Simulation summary

compound, space group, system, method, remark, result, experimental value
B2 TiAu, -, P = 7.5 GPa, HSEsol, -, density of states N(E) averaged over approximately E_F ± 0.2 eV 0.499 states/eV per atom; spin polarization near the Fermi level 16.69 %; largest local spin magnetic moment μ_spin 0.974 Bohr magnetons, "TiAu (orthorhombic Pmma) at ambient pressure: ordered moment 0.15 μB (for Ti, neutron diffraction)"
Pt₂CuAl intermetallic, "P2/m, monoclinic", under uniaxial strain of +2% in the [001] direction, WC, -, density of states N(E) averaged over approximately E_F ± 0.2 eV 0.488 states/eV per atom; average band velocity magnitude at E_F 5.092 10⁵ m/s, -
CrPt5, P4/mmm, -, DFT (LDA), -, density of states N(E) averaged over approximately E_F ± 0.2 eV 1.274 states/eV per atom; largest local spin magnetic moment μ_spin 0.001 Bohr magnetons, -
Cd₂Y₃ intermetallic, "P4/mmm, tetragonal", P = 6 GPa, hybrid DFT (HSE06), -, density of states N(E) averaged over approximately E_F ± 0.2 eV 0.658 states/eV per atom, -
Mo5Fe, C2/m, -, DFT-PBEsol, -, density of states N(E) averaged over approximately E_F ± 0.2 eV 0.823 states/eV per atom; spin polarization near the Fermi level 24.65 %; largest local spin magnetic moment μ_spin 2.113 Bohr magnetons, -
NbTa intermetallic, "Cmmm, orthorhombic", -, WC, -, density of states N(E) averaged over approximately E_F ± 0.2 eV 1.447 states/eV per atom; average band velocity magnitude at E_F 5.254 10⁵ m/s, -
barium lithium silicide (BaLiSi), "P6₃/mmc, hexagonal", at the lattice parameters of BaZnSi, hybrid DFT (HSE06), -, density of states N(E) averaged over approximately E_F ± 0.2 eV 0.556 states/eV per atom, -
MnAu6Ag2, C2/m, -, DFT-PBEsol, -, density of states N(E) averaged over approximately E_F ± 0.2 eV 0.302 states/eV per atom; spin polarization near the Fermi level -4.92 %; largest local spin magnetic moment μ_spin 4.073 Bohr magnetons, -
Ag5Mg3, C2/m, on the lattice of Ag5Ga3, HSE03, -, density of states N(E) averaged over approximately E_F ± 0.2 eV 0.241 states/eV per atom, -
RhCu₂Al₄ intermetallic, "Cmmm, orthorhombic", -, MS-PBEl, -, density of states N(E) averaged over approximately E_F ± 0.2 eV 0.239 states/eV per atom, -
MoAl₈ intermetallic, "I4/mmm, tetragonal", -, PBEsol+SOC, -, density of states N(E) averaged over approximately E_F ± 0.2 eV 0.496 states/eV per atom, -
Ru₂Co₅Ni intermetallic, "I4/mmm, tetragonal", -, hybrid DFT (HSE06), doubtful: the cell isn't fully relaxed, density of states N(E) averaged over approximately E_F ± 0.2 eV 0.378 states/eV per atom; spin polarization near the Fermi level -41.97 %; largest local spin magnetic moment μ_spin 2.287 Bohr magnetons, -
Ca₅PdAg₄ intermetallic, "P4/mmm, tetragonal", under uniaxial strain of -0.5% in the [100] direction, r2SCAN+SOC, -, density of states N(E) averaged over approximately E_F ± 0.2 eV 0.578 states/eV per atom; energy difference ΔE with respect to the unstrained lattice 0.034 meV per atom; uniaxial stress (tension positive) -0.221 GPa, -
Pd₅Al intermetallic, "Cmmm, orthorhombic", -, hybrid DFT (HSE06), -, density of states N(E) averaged over approximately E_F ± 0.2 eV 0.463 states/eV per atom, -
La2NiO4, I4/mmm, +3% uniaxial strain along [001], DFT-PBEsol, not the ground state, density of states N(E) averaged over approximately E_F ± 0.2 eV 0.311 states/eV per atom; spin polarization near the Fermi level -67.50 %; largest local spin magnetic moment μ_spin 0.264 Bohr magnetons, "unstrained La2NiO4 (phase not stated): ordered moment 1.68 μB (for Ni, neutron diffraction)"
LaNiAl, P-6m2, -, DFT-PBEsol, -, density of states N(E) averaged over approximately E_F ± 0.2 eV 0.961 states/eV per atom; average band velocity magnitude at E_F 3.554 10⁵ m/s, -
Ti₃SiB, "Cmcm, orthorhombic", at the lattice parameters of Ti₃SiC, optB88-vdW, -, density of states N(E) averaged over approximately E_F ± 0.2 eV 0.713 states/eV per atom, -
MgMnRh2, Fm-3m, on the lattice of MgTaRh2, DFT (LDA), -, density of states N(E) averaged over approximately E_F ± 0.2 eV 1.110 states/eV per atom; average band velocity magnitude at E_F 2.440 10⁵ m/s; spin polarization near the Fermi level 57.18 %; largest local spin magnetic moment μ_spin 3.485 Bohr magnetons, -
Sb₂Ga₂Se₃Te₃, "P2/m, monoclinic", sheared by +5.4% between the [010] and [100] axes, TASK, -, density of states N(E) averaged over approximately E_F ± 0.2 eV 0.309 states/eV per atom, -
FeCo₃Pt₂Ni₂ intermetallic, "P4̄m2, tetragonal", P = 4 GPa, TM, -, density of states N(E) averaged over approximately E_F ± 0.2 eV 0.729 states/eV per atom; spin polarization near the Fermi level -58.40 %; largest local spin magnetic moment μ_spin 2.894 Bohr magnetons, -
AuGaSeTe, "P6̄m2, hexagonal", at the lattice parameters of InGaSeTe, r2SCAN+D3(BJ), -, density of states N(E) averaged over approximately E_F ± 0.2 eV 0.312 states/eV per atom, -
Cu6BiSn, P-6m2, -, DFT (LDA), -, density of states N(E) averaged over approximately E_F ± 0.2 eV 0.287 states/eV per atom, -
CrFeH, Pmma, -0.75% biaxial strain in the (100) plane, DFT (r2SCAN), -, density of states N(E) averaged over approximately E_F ± 0.2 eV 0.720 states/eV per atom; energy difference ΔE with respect to the unstrained lattice 1.657 meV per atom; average of the two in-plane principal stresses (tension taken as positive) -4.678 GPa, -
Sc₂Cr₂CSi₂, "C2/m, monoclinic", -, LAK, -, density of states N(E) averaged over approximately E_F ± 0.2 eV 0.325 states/eV per atom, -